Simulation summary

Crystal, Symmetry, Case, experiment, Method, Remark, Result
Ag₂HgSiTe₂S₂ (100), C2, -, -, r2SCAN+rVV10, -, surface energy 0.35 J/m²
Ag₂CuPSe₄, I4̄, -, -, r²SCAN, -, density 5.57 g/cm³; energy above competing phases 13 meV/atom; cohesive energy 3.06 eV/atom
Zr₃Al₃N (zirconium aluminum nitride), Fd3̄m, (110) surface, -, r²SCAN, -, surface energy 1.84 J/m²
Ba15MgHf4Ti12O48, Cm, -, -, HSE06, -, formation energy -3.25 eV per atom
Ra₅Nb₄O₁₅ (radium niobium oxide), P3̄m1, -, -, r2SCAN+rVV10, -, formation energy -3.19 eV per atom
Pb₂CdO₂I₂, C2/m, -, -, "the RPA on parting layers (on PBEsol's orbitals, with r2SCAN+rVV10's spacing and relaxation)", -, exfoliation energy by the RPA 19.1 meV/Å²
LiAgGa, P63/mmc, -, -, r²SCAN, -, net magnetic moment 0.00 μB per atom
Ba₁₅FeP₄₈ (barium iron phosphide), P1, -, -, r2SCANh, the magnetic order is undecided, net magnetic moment 0.06 μB per atom
Li2SnTeO6, P-31c, -, Li2SnTeO6 (Pnn2): band gap = 4.0 eV, r²SCAN, -, calculated band gap 3.46 eV
AlGeTe₃ (0001), P3̄1m, sites: 1, -, the study of adsorption in the RPA (on RPBE's orbitals and r2SCAN+rVV10's structures), -, adsorption energy of CO in the RPA -0.07 eV
Fe2Co, I4/mmm, (110) surface, -, r²SCAN, -, work function 4.88 eV
reidite (zirconium silicate), -, -, -, "r2SCAN (on a learned potential's structures, which DFT didn't relax again where its forces were small, with any size correction from that potential's own relaxations)", -, migration barrier for interstitial Cu along the easiest path 0.6 eV